{"formula": "Fe1 Pd1", "sg": "Pm-3m, #221", "case": "at the lattice parameters of CoFe", "xc": "PW91", "magnetic moment [Bohr magnetons per atom]": 1.55, "expt.": "unstrained Fe1 Pd1 (alloy, Fm-3m): saturation moment per atom = 1.685 μB (magnetic induction)"}
{"formula": "Ag3CrO3", "sg": "P42/mnm", "xc": "PBE+U", "magnetic moment [Bohr magnetons per atom]": 0.40}
{"formula": "Ba1 O4 Tl1 V1", "sg": "Pnma, #62", "xc": "r2SCAN", "magnetic moment [Bohr magnetons per atom]": 0.00}
{"formula": "NiN6H12O4", "sg": "C2/m", "case": "+2.4% uniaxial strain along [010]", "xc": "rev-vdW-DF2", "magnetic moment [Bohr magnetons per atom]": 0.09}
{"formula": "FePO3", "sg": "C2/m", "xc": "rev-vdW-DF2", "remark": "not the ground state", "magnetic moment [Bohr magnetons per atom]": 0.00}
{"formula": "Cu1 Fe1", "sg": "P-6m2, #187", "case": "at the lattice parameters of NiFe", "xc": "PBE", "magnetic moment [Bohr magnetons per atom]": 1.14, "expt.": "unstrained Cu1 Fe1 (alloy, Fm-3m): saturation moment per atom = 1.162 μB (0 K, saturation magnetization)"}
{"formula": "Cr1 N5 W4", "sg": "I4/m, #87", "case": "under 3 GPa pressure", "xc": "r2SCAN", "magnetic moment [Bohr magnetons per atom]": 0.32}
{"formula": "Cd1 Co1 Mn4 O8", "sg": "F-43m, #216", "xc": "PBE+U", "magnetic moment [Bohr magnetons per atom]": 0.93}
{"formula": "Pt1 Te4 V1", "sg": "P2/m, #10", "case": "(001) plane strained biaxially by -3%, remaining dimensions unchanged", "xc": "PBE", "magnetic moment [Bohr magnetons per atom]": 0.28}
{"formula": "Fe1 Nb4 P1", "sg": "P4/mcc, #124", "xc": "PBE", "magnetic moment [Bohr magnetons per atom]": 0.00}
{"formula": "Cr1 O6 Sc1 W1", "sg": "P321, #150", "xc": "r2SCAN", "magnetic moment [Bohr magnetons per atom]": 0.33}
{"formula": "Fe2 Ni1 Pd1", "sg": "P4/mmm, #123", "case": "at the lattice parameters of Fe2CoNi", "xc": "PBEsol", "remark": "doubtful", "magnetic moment [Bohr magnetons per atom]": 1.61}